one fluorine atom introduced into the amorphous Ta4N5 structure (in one cell, at the most stable site, with nearby atoms Ta 2.09, Ta 2.25, Ta 2.40 Å away) was studied in r²SCAN (remark: a most stable site has a host atom moved to another place, and a lower one may have been missed; a learned potential made the glass), where its vibrational frequency of F in the fixed host (lowest of three modes) equals 261 cm⁻¹, its vibrational frequency of F in the fixed host (middle of three modes) equals 286 cm⁻¹ and its vibrational frequency of F in the fixed host (highest of three modes) equals 408 cm⁻¹.
An In atom (neighbours O at 2.07, 2.19, 2.19, 2.20 and 2.21 Å; nearest metal Zn at 3.06 Å; 2.4 Å from the defect) at an O vacancy holding one H (charge 0; as H on metal; the missing O was bonded to 2 In and 1 Ga; nearest metals Zn at 1.7 Å, Ga at 1.9 Å, In at 2.4 Å, In at 2.5 Å and In at 3.8 Å) in a-In–Ga–Zn–O with cation ratio In:Ga:Zn = 1:2:1 was studied in r²SCAN (remark: not checked against measurements; a learned potential made the glass; it may ionize in a larger cell; this method's Ga and In couplings were 30 to 70% too small in two measured radicals; the isotropic part lacks core polarization; this form is never the stable one in HSE06), where its isotropic ¹¹⁵In hyperfine coupling equals 126 MHz, its principal ¹¹⁵In hyperfine value (smallest in size) equals 123 MHz, its principal ¹¹⁵In hyperfine value (middle in size) equals 124 MHz and its principal ¹¹⁵In hyperfine value (largest in size) equals 131 MHz.
Within transition-state theory on r2SCAN+rVV10, the reaction HCOOH → O2CH* + H* (by O-H scission, with the H going to the surface's N) on bare TiN(100) (1.16 nm² cell, gas at 10 Pa) (remark: this method missed its lab check on sticking probabilities; the product can fall back, so it assumes a further step that takes 1 s) is found to have a log10 of the net rate per site in s⁻¹, ignoring competing reactions (150 °C) of 4.6, a log10 of the net rate per site in s⁻¹, ignoring competing reactions (250 °C) of 4.2, a log10 of the net rate per site in s⁻¹, ignoring competing reactions (350 °C) of 1.7 and a log10 of the net rate per site in s⁻¹, ignoring competing reactions (450 °C) of -0.3.
B27 TiSi was studied in optB88-vdW//rev-vdW-DF2, where its formation energy equals -0.7 eV per atom. Experimentally, it has a formation enthalpy of -145 kJ/mol, or -0.752 eV/atom (direct reaction calorimetry).